DFT results

MgZnHf2O6 in R3, +1% biaxial strain in the (11-20) plane / PET-OMat-S+D3(BJ) (machine-learned potential) / volume 11.6 Å³ per atom
TiSe<sub>2</sub>, freestanding sheet, strained +1.5% along both in-plane axes / PBEsol / lowest optical phonon at the zone centre (negative if imaginary) 127.4 cm⁻¹
tetragonal Hf<sub>2</sub>NbTiO<sub>8</sub> in P-42m, uniaxial [001] strain of -1.6% / PBE / volume 10.7 Å³ per atom
HfSiC2 in R3m, +3% biaxial strain in the (0001) plane / PBEsol (remark: doubtful) / hole mass (harmonic mean over directions) 2.685 m_e / energy relative to the unstrained cell 23.30 meV/atom
rhombohedral In<sub>6</sub>WO<sub>12</sub> in R-3, biaxially strained by +4.5% in the (0001) plane / PBEsol / volume 12.9 Å³ per atom [measured: unstrained In6WO12 (R-3): volume = 12.19 Å³/atom (diffraction)]
tetragonal Tl<sub>2</sub>InSbS<sub>4</sub> in P-42c / PW91 (remark: doubtful: it includes the strain energy of another functional's geometry) / energy relative to the I-42m order -0.048 meV/atom
tetragonal NbSiC<sub>2</sub> in P-4m2 / PBE / elastic Debye temperature 452.6 K
hexagonal Co<sub>3</sub>Cu in P-6m2 / PBE / density of states within about 0.2 eV of the Fermi level 0.977 states/eV per atom / mean Fermi velocity 2.783 10⁵ m/s / spin polarisation near the Fermi level -66.49 % / largest spin moment on one atom 1.571 μB
α-cristobalite-like CO<sub>2</sub> in P4<sub>1</sub>2<sub>1</sub>2, (001) plane strained biaxially by -3.6%, remaining dimensions unchanged / GW (G₀W₀@PBE) / calculated smallest direct gap 9.902 eV
HfSe<sub>2</sub>, freestanding sheet, strained +1% along both in-plane axes / PBEsol / mean distance to the nearest neighbour 2.687 Å / height between the outermost atoms 3.329 Å / shortest distance from Se to its first shell of neighbours 2.687 Å / longest distance from Se to its first shell of neighbours 2.687 Å
Ni6AlBi in Pmm2 / PBE (remark: doubtful) / density of states within about 0.2 eV of the Fermi level 0.766 states/eV per atom
rhombohedral In<sub>6</sub>GaAs<sub>7</sub> in R3m, biaxially strained by -0.5% in the (0001) plane / LDA / energy relative to the unstrained cell 0.527 meV/atom / mean in-plane stress, positive in tension -0.639 GPa